DFT results

Compound; Symmetry; System; Theory; Remark; Result; experimental value
Ag2CuAl; I-4m2; -; PBEsol; -; frequency of the lowest Γ-point optical mode (negative values denote imaginary frequencies) 110.0 cm^-1; -
monoclinic KAgSb₂S₄(1 0 0); No. 5; 17.1 Å film; PBE+D4; -; IP 5.00 eV; -
monoclinic Y₂TaNbO₈; No. 5; V_Y[0] (site 1 of 2), 24-atom cell, from the pure elements; PBEsol; -; energy of formation 14.93 eV; -
monoclinic CoCu₅; No. 10; -; r²SCAN; -; "DOS within ~0.2 eV of EF 0.469 states/eV per atom; spin polarization near the Fermi level -39.34 %; largest local spin magnetic moment μ_spin 1.844 μB"; -
alpha-cristobalite germanium oxide(0 0 1); -; 10.8 Å film; PBEsol; -; conduction band minimum below the vacuum level 5.93 eV; -
rhombohedral Ti₂CN; No. 166; -; PBEsol; doubtful: it includes the strain energy of another functional's geometry; formation energy -1.60 eV atom⁻¹; -
cubic elemental iron(1 1 0); No. 225; 4.8 Å film; PBEsol; doubtful; specific surface energy 3.55 J m⁻²; Fe (Im-3m): mean surface energy 2.475 J/m² (extrapolated to 0 K, from the liquid's surface tension)
monoclinic Y₂ScAlN₄; No. 10; -; GW (G0W0@PBEsol); -; calculated VBM–CBM gap 0.97 eV; -
monoclinic MoAlB; No. 15; Mn_Mo, 1 in 10; WC; doubtful; net spin magnetic moment per cell 1.552 μB; -
MgZnSSe; P3m1; (11-20) surface, 4.0 Å film; HSE06@PBE; -; calculated VBM–CBM gap 4.10 eV; -
rhombohedral CsRbIn₂Br₃F₃; No. 160; -; PET-MAD-S 1.6 (machine-learned potential); -; formation energy -2.09 eV atom⁻¹; -
trigonal Zr₃CN₂; No. 164; Ta_Zr (next to 6 N), 8.33% Ta; PBE; -; DOS within ~0.4 eV of EF 0.306 states/eV per atom; -